PBEsol predicts that Fe6Al3VSi2 [Cmmm] (+1.6% axial strain in the [001] direction) has a cell volume per atom of 11.0 Å³ per atom. r2SCAN gives Sn2GeSi7 [Imm2] a polycrystalline transverse sound velocity of 3.854 km s⁻¹ and a θ_D from the mean sound velocity of 446.9 K. r2SCAN gives Cs2Na2PoTe [Imma] a hole effective mass m_h* harmonically averaged over directions of 0.911 m0, a maximum zone-centre phonon frequency ω_max of the modelled cell of 174.0 cm⁻¹ and a formation energy referenced to the P4/nmm phases of CsNaPo and CsNaTe of 1.478 meV per atom. HSE06+D3(BJ) gives silicon phosphide (SiP) [C2/m] (-1.5% axial strain in the [010] direction) a calculated band gap E_g of 1.18 eV. Experiment gives unstrained SiP (Cmc21) a band gap of 1.71 eV. r2SCAN gives Lu3BiO3 [C2/m] a cell volume per atom of 17.6 Å³ per atom. r2SCAN predicts that Sc3Ru3BP2 [P-62m] has a ΔH_f of -1.16 eV per atom. r²SCAN+SOC predicts that MoWB [Cmcm] has a ΔH_f of -0.30 eV per atom. r2SCAN predicts that KRbLaYTe4 [P2/m] (+1.6% biaxial strain in the (001) plane) has a frequency of the lowest Γ-point optical mode (negative values denote imaginary frequencies) of 48.07 cm⁻¹. EV93 gives Ca2AlGaSb2O10 [C2] a calculated band gap E_g of 3.28 eV. LDA predicts that YHBrI [P63mc] (remark: without LO-TO splitting) has a maximum zone-center phonon frequency (no LO-TO splitting) of 1077 cm⁻¹. PBEsol predicts that osbornite (titanium nitride) has a D_calc of 5.523 g/cc, an average nearest-neighbor distance of 2.103 Å, an a of 4.206 Å and a mean Ti-site bond distance (CN = 6) of 2.103 Å. Experimentally, it has a density of 5.43 g/cm³ (theoretical density) and a = 4.25 Å (B1). optB88-vdW predicts that cadmium selenide (CdSe) [R3m] has a calculated direct band gap of 0.487 eV. When CdSe (hexagonal, P63mc) is measured, the band gap is 1.74 eV. r²SCAN+D3(BJ) gives Sc3GaO6 [R-3] a ΔH_f of -3.46 eV per atom. HSE06 predicts that Ti3FeAl4 [P4/mmm] (on the lattice of Mn3FeAl4) (remark: doubtful: it relaxed to a cell whose proportions differ from the given one's by over 8%; without LO-TO splitting) has a maximum zone-center phonon frequency (no LO-TO splitting) of 435 cm⁻¹. PBEsol predicts that InAl4As4Sb [R3m] has a ΔH_f of -0.30 eV per atom. PBEsol predicts that β-bismuth arsenate ((110) biaxial strain, ε = -0.5%) has a strain energy per atom of 0.389 meV per atom and an avg. in-plane stress (+ = tension) of -0.984 GPa. HSE06 gives Li2TlGaTe4 [I-4] (-2% axial strain in the [001] direction) a calculated direct band gap of 1.747 eV. optB86b-vdW predicts that Rh2GeSb [Pmc21] has a cell volume per atom of 17.1 Å³ per atom. PET-OMat-S (machine-learned potential) predicts that Cs2Mg2SbBi [P4mm] has a ΔH_f of -0.53 eV per atom. MACE-MPA-0 (machine-learned potential) predicts that Ir2GaAl [P4/mmm] has a ΔH_f of -0.68 eV per atom. HSE06 gives TiRh2Zn [P4/mmm] a calculated band gap E_g of 0.00 eV. HSE06 gives Ba2PdAuP2 [P-6m2] (at 6 GPa) (remark: doubtful: the average over energy may be far from the value at the Fermi level itself, and can even change the other way) an electronic DOS in a window of about ±0.2 eV centered on the Fermi energy of 0.165 states/eV per atom. r2SCAN gives Sn3PO4F3 [R3] a cell volume per atom of 17.4 Å³ per atom. In the lab, it shows a volume of 17.34 Å³/atom (diffraction). RPA@r²SCAN predicts that gallium arsenide (GaAs) [P63/mmc] (remark: doubtful: it includes the strain energy of another functional's geometry) has a total energy per atom referenced to the zinc-blende (B3) structure of 435.0 meV per atom.